- trigonal CrSeS in P3m1, No. 156, on the lattice of VSeS: r²SCAN+rVV10 density of states within about 0.2 eV of the Fermi level 0.502 states/eV per atom, mean Fermi velocity 3.684 10⁵ m/s, spin polarisation near the Fermi level 69.69 %, largest spin moment on one atom 2.725 μB
- tetragonal BaCeFe$_{2}$O$_{6}$ in P4/mmm, No. 123: PBEsol (remark: doubtful) density of states within about 0.2 eV of the Fermi level 0.936 states/eV per atom, spin polarisation near the Fermi level -78.35 %, largest spin moment on one atom 2.302 μB
- half-Heusler ErNiBi: PBEsol density of states within about 0.2 eV of the Fermi level 2.703 states/eV per atom, mean Fermi velocity 0.589 10⁵ m/s, spin polarisation near the Fermi level -91.78 %, shear modulus (Hill average) 46.38 GPa, Young's modulus (Hill average) 116.8 GPa, elastic constant C11 163.7 GPa
- monoclinic NbPt in P2/m, No. 10, on the lattice of NbRh: SCAN density of states within about 0.2 eV of the Fermi level 0.519 states/eV per atom
- rhombohedral Co$_{3}$CuAl$_{3}$ in R3m, No. 160, +3% uniaxial strain along [0001]: HSE06 density of states within about 0.2 eV of the Fermi level 0.334 states/eV per atom, spin polarisation near the Fermi level -26.52 %, largest spin moment on one atom 2.091 μB
- Bi2RuFeO6 in P4/mmm, at 20 GPa: LDA density of states within about 0.2 eV of the Fermi level 0.631 states/eV per atom, spin polarisation near the Fermi level -31.00 %, largest spin moment on one atom 2.780 μB
- Zr2AuGa3 in R-3m, +1.2% biaxial strain in the (11-20) plane: HSE06 density of states within about 0.2 eV of the Fermi level 0.329 states/eV per atom
- tetragonal La$_{2}$Pd$_{2}$Cd in P4/mbm, No. 127: OFR2 (remark: doubtful) density of states within about 0.2 eV of the Fermi level 0.769 states/eV per atom
- cubic PuAs in Fm$\bar{3}$m, No. 225: PBEsol+SOC density of states within about 0.2 eV of the Fermi level 3.138 states/eV per atom, largest spin moment on one atom 4.478 μB, largest orbital moment on one atom, in size 2.892 μB; vs expt.: ordered moment = 0.75 μB (single crystal, for Pu, neutron diffraction)
- hexagonal LaFe$_{2}$Ga in P6$_{3}$/mmc, No. 194: HSE06 density of states within about 0.2 eV of the Fermi level 0.346 states/eV per atom, spin polarisation near the Fermi level 25.37 %, shear modulus (Hill average) 41.91 GPa, Young's modulus (Hill average) 104.3 GPa, elastic constant C11 160.6 GPa, elastic constant C12 45.45 GPa
- tetragonal YAuAg in I4mm, No. 107: PBEsol+U density of states within about 0.2 eV of the Fermi level 0.373 states/eV per atom, mean Fermi velocity 6.197 10⁵ m/s
- tetragonal TiMnPd$_{6}$ in P4/mmm, No. 123: LDA+SOC density of states within about 0.2 eV of the Fermi level 0.795 states/eV per atom, largest spin moment on one atom 3.754 μB, largest orbital moment on one atom, in size 0.014 μB